When Sr4Zn (I4/mmm) (+2.4% biaxial strain in the (100) plane, other dimensions held) is calculated with BEEF-vdW, the density of electronic states g(E) within roughly 0.2 eV on either side of the Fermi level is 1.124 states/eV per atom, the energy relative to the unstrained structure is 5.799 meV atom⁻¹ and the direction-averaged in-plane stress σip (positive for tension) is 0.851 GPa. When Ga3Al3As2Sb4 (P3m1, trigonal) ((10-10) in-plane biaxial strain of -2.4%) is calculated with optPBE-vdW, the average volume per atom is 27.5 Å³/atom. We ran DFT (LDA) on strontium hafnium zirconium antimonide (Sr2HfZrSb4) (P2/m, monoclinic) (fixed Ca2HfZrSb4 cell) and found that its density of electronic states g(E) within roughly 0.2 eV on either side of the Fermi level is 0.203 states/eV per atom. We ran r²SCAN+rVV10 on hafnium molybdenum tin selenide (HfMoSn2Se8) (C2/m, monoclinic) ((010) in-plane biaxial strain of -1.5%) and found that its density of electronic states g(E) within roughly 0.4 eV on either side of the Fermi level is 0.366 states/eV per atom, its DOS spin polarization near EF is 43.04 %, its max. atomic spin moment ms is 1.725 μ_B, its energy relative to the unstrained structure is 2.970 meV atom⁻¹ and its direction-averaged in-plane stress σip (positive for tension) is -1.266 GPa. We ran PET-OMAD-S (machine-learned potential) on HfCuSiAs (P4/nmm, tetragonal) (strained +0.75% in shear between [001] and [100]) and found that its energy relative to the unstrained structure is 0.166 meV atom⁻¹ and its τ_shear is 0.483 GPa. We ran DFT (LDA) on ZrTa2Fe3 (P4/mmm) and found that its density of electronic states g(E) within roughly 0.2 eV on either side of the Fermi level is 0.860 states/eV per atom, its DOS spin polarization near EF is 58.32 % and its max. atomic spin moment ms is 0.779 μ_B. We ran PET-OMAD-S (machine-learned potential) on YRuZn4 intermetallic (F-43m, cubic) (remark: without LO-TO splitting) and found that its maximum zone-center phonon frequency (no LO-TO splitting) is 308 1/cm. We ran DFT-r2SCAN on CdCr2VO6 (R3) (R3 order with 100% unlike pairs) (remark: doubtful: the run may have ended in a false, metastable or unconverged electronic or spin state) and found that its density of electronic states g(E) within roughly 0.4 eV on either side of the Fermi level is 0.277 states/eV per atom. We ran rVV10 on sulfur (P4_2/mnm, tetragonal) and found that its average volume per atom is 23.8 Å³/atom. Experimentally, S (Fddd) has a volume of 26.15 Å³/atom (293 K, diffraction). We ran DFT-PBEsol on V5Pd intermetallic (C2/m, monoclinic) and found that its E_form is -0.13 eV atom⁻¹. We ran EAM (force field) on Co3Pt2Cu intermetallic (C2/m, monoclinic) ((001) in-plane biaxial strain of -2.25%) and found that its energy relative to the unstrained structure is 7.488 meV atom⁻¹ and its direction-averaged in-plane stress σip (positive for tension) is -4.540 GPa. We ran PET-OMat-S (machine-learned potential) on lithium nickel bromide (Li2NiBr5) (Cm, monoclinic) ((010) in-plane biaxial strain of +0.8%) and found that its average volume per atom is 26.8 Å³/atom. We ran DFT-HSE06 on Ag2ZrSSe2 (Cmc2_1, orthorhombic) and found that its computed band-gap energy is 1.63 eV. When In2Ga2NSb3 (P3m1, trigonal) is calculated with DFT (LDA), the density of electronic states g(E) within roughly 0.2 eV on either side of the Fermi level is 0.284 states/eV per atom. When Au2CuAgIn4Te8 (Amm2, orthorhombic) ((001) biaxial strain, ε∥ = +3%, ε⊥ = 0) is calculated with DFT-PBEsol, the energy relative to the unstrained structure is 16.38 meV atom⁻¹ and the direction-averaged in-plane stress σip (positive for tension) is 2.707 GPa. We ran PET-OMat-S (machine-learned potential) on PdNi2In intermetallic (P4/mmm, tetragonal) and found that its E_form is -0.16 eV atom⁻¹. When K3Na2AuO2Te (P-4m2, tetragonal) ((001) in-plane biaxial strain of -1%) is calculated with DFT-HSE06, the computed band-gap energy is 2.65 eV. We ran DFT-r2SCAN on MnCr3Co intermetallic (I4mm, tetragonal) (remark: doubtful) and found that its average volume per atom is 12.8 Å³/atom. When Ga2B3N5 (Cm, monoclinic) ((010) in-plane biaxial strain of -1.5%) is calculated with GW (G0W0@r²SCAN), the computed band-gap energy is 4.49 eV. When Cs3AlF6 (I4/mmm) is calculated with vdW-DF-cx, the computed band-gap energy is 6.12 eV. We ran DFT-r2SCAN on LaWN3 (C2/m) and found that its average volume per atom is 16.0 Å³/atom. When Sr2CuWO6 (I4/m) is calculated with DFT-r2SCAN, the unit-cell edge length a is 5.388 Å, the c-axis length is 8.604 Å, the calculated density is 6.895 g/cm3, the mean nearest-neighbour distance is 2.071 Å, the min. Sr–1NN distance is 2.638 Å and the distance from Sr to its farthest first-shell neighbor is 2.704 Å. As measured, it has a = 5.417, c = 8.398 Å (diffraction). We ran DFT-r2SCAN on strontium manganese zinc arsenide (SrMnZnAs) (P4/nmm, tetragonal) (fixed SrMnZnP cell) and found that its density of electronic states g(E) within roughly 0.2 eV on either side of the Fermi level is 0.499 states/eV per atom, its DOS spin polarization near EF is -21.99 % and its max. atomic spin moment ms is 2.235 μ_B. We ran DFT-HSE06 on Sc2CoPb intermetallic (P4/mmm, tetragonal) (remark: doubtful: it includes the strain energy of another functional's geometry) and found that its E_form is -0.40 eV atom⁻¹.